Within r²SCAN+D3(BJ), Cs2BaCa2Se4 (C2/m) is found to have a computed band gap of 2.6 eV. In2H2IBr3 (P3m1) (fixed Sc2H2IBr3 cell) was studied in HSE06+D3(BJ), where its computed band gap equals 0.0 eV. Within HSE, Zr3Pt4As4 (I-42m) is found to have a computed band gap of 1.0 eV. Sr2CdO3 (Immm) was studied in GGA-PBEsol, where its computed band gap equals 1.9 eV. RhPdO2 (R-3m) was studied in HISS+SOC, where its computed band gap equals 0.0 eV. Measurements on it find a band gap of 0 eV (metallic, no gap). Al2BiSbTe4 (P2/m) (at 3 GPa) was studied in HSE, where its computed band gap equals 0.0 eV. KIO3 (Pmn21) was studied in DFT-LDA, where its computed band gap equals 2.3 eV. Experiment gives KIO3 (P1) an optical gap of 4.02 eV (single crystal, 298 K, optical absorption edge). Within DD-RSH-CAM, Zn3AsCl2I (Pm) is found to have a computed band gap of 3.0 eV.